Calculated properties

Crystal  Symmetry  System  measured  Theory  Remark  Result
cyclo[CCH(O)CH2CH2CCHCH2CH2] adsorbed on Rh(211)  -  -  -  rev-vdW-DF2  -  closest O(ads)–Rh(surf) contact 2.04 Å; closest C(ads)–Rh(surf) contact 2.06 Å; closest H(ads)–Rh(surf) contact 1.83 Å; O–C bond length in the adsorbate 1.44 Å; longest C-C bond length in the adsorbate 1.55 Å; C–H bond length in the adsorbate 1.15 Å
B20 CoSi  P2_13, no. 198  Ir dopant on a Co site  -  r²SCAN  not checked against measurements  lowest eigenvalue of the elastic dipole tensor (positive for lattice expansion) 9.7 eV; intermediate eigenvalue of the elastic dipole tensor (positive for lattice expansion) 9.7 eV; largest principal value of the elastic dipole tensor (positive for lattice expansion) 10.6 eV
MeCHO adsorbed on Si(100)-(2×1), with one OH and one H on each dimer, and every OH on the same side of the row  -  coverage 0.85 × 10¹⁴ cm⁻², molecular state  -  r2SCAN+rVV10  not checked against measurements; at best metastable, as a reacted form is lower in r2SCAN+rVV10  binding energy to the surface (negative if bound) -0.60 eV
gas-phase reaction TiBr4 + H2 → TiHBr3 + HBr  -  -  -  transition-state theory on CCSD(T)//PBE0-D3(BJ)  not checked against measurements  lg(k′/s⁻¹) at 200 °C and 100 Pa coreactant partial pressure, pseudo-first-order -14.7; lg(k′/s⁻¹) at 300 °C and 100 Pa coreactant partial pressure, pseudo-first-order -11.3; lg(k′/s⁻¹) at 400 °C and 100 Pa coreactant partial pressure, pseudo-first-order -8.9
regular Si-Si bond with added 2 H near the interface of SiO2 on Si(001) (model 2)  -  1.9 angstroms inside the silicon from interface 1  -  r²SCAN  one site in one model; the defect moves or rebonds away from this site; not checked against measurements  energy of passivation with H2 molecules as the source or sink of atoms (E_F midway between the Si VBM and CBM, negative if exothermic) -0.11 eV
reaction in which water breaks the Si-Cl bond of aqueous SiH3-Cl  -  associative route in pure H₂O, 3 explicit waters in addition to the reactants  -  r2SCAN-D4/SMD//B3LYP-D4  this method missed its lab check  free energy of activation ΔG_act (25 °C, max. rise from reactants or any prior minimum) 20.2 kJ/mol; decadic logarithm of the Eyring–Polanyi rate per bond in s⁻¹ at 25 °C in neat water 9.3
amorphous Al2O3 with 7.2×10¹⁴ OH/cm²  -  MoCl5 adsorbed on a full inhibitor layer of ethanethiol (bound by EtSH + OH* → C2H5S* + H2O; 4.5 per nm²), in-plane cell area 1.11 nm²  -  transition-state theory on HSE06-D3(BJ)//r2SCAN+rVV10  not checked against measurements; one patch of a glass that a learned potential made; the slab has a lower form; with estimated vibrations  Arrhenius E_des for intact molecular desorption at 400 °C 1.21 eV; log10 of the molecular desorption rate constant in s⁻¹ at 250 °C 7.7; log10 of the molecular desorption rate constant in s⁻¹ at 400 °C 10.4; log10 of the molecular desorption rate constant in s⁻¹ at 550 °C 12.0
pristine Ru(0001)  -  reaction [C2H3O2]* + Ru(cymene)(chd) → [C2H3O2]Ru(cymene)* + chd (Ru(cymene)(chd) = (1,3-cyclohexadiene)(p-cymene)ruthenium) at a full inhibitor layer of acetic acid (bound by AcOH → C2H3O2* + ½ H2; 7.6 per nm²), in-plane cell area 1.57 nm²  -  optB88-vdW//r2SCAN+rVV10  not checked against measurements; from a constrained structure, not a true saddle; the constraint may raise the top  energy of the transition state with respect to the separated reactants 2.31 eV; ΔE‡ (from the adsorbed state) 3.06 eV
ZrB2  P6/mmm, no. 191  Al dopant on a B site  -  optB86b-vdW on r2SCAN geometries  not checked against measurements; may not be converged with the cell's size  solution energy of Al relative to bulk Al and bulk B 3.35 eV
HfP2  Pnma, no. 62  short axis b, intermediate axis a, long axis c  a = 6.48, b = 3.51, c = 8.69 Å (orthorhombic PbCl2-type, single crystal, 300 K, Pnma setting, single-crystal x-ray diffraction, on the paper's own axes)  r²SCAN  -  lattice constant a 6.477 Å; cell length b 3.506 Å; c 8.671 Å
amorphous phase of In-Ga-Zn-O with 3:2:1 cation stoichiometry  -  O atom (bonded to 4 In; 3.01 Å from the defect) at an O vacancy (charge 0; the missing O was bonded to 2 In and 1 Zn; nearest metals In at 1.6 Å, In at 2.3 Å, Ga at 2.8 Å, Zn at 2.9 Å and Ga at 3.4 Å)  -  r²SCAN  not checked against measurements; a learned potential made the glass; with the core hole its sign may differ  initial-state chemical shift of the O 1s binding energy from its mean in the defect-free film 0.19 eV; initial-state O 1s core-level binding energy shift relative to the same atom in the defect-free structure -0.34 eV
V2N  P-31m, no. 162  vacancy-mediated Co diffusion, on the V sublattice, in a pair with one V vacancy  -  HSE06 on r2SCAN geometries  a hybrid on so coarse a k-mesh is unreliable in a metal  local magnetic moment on Co in the transition state 1.63 Bohr magnetons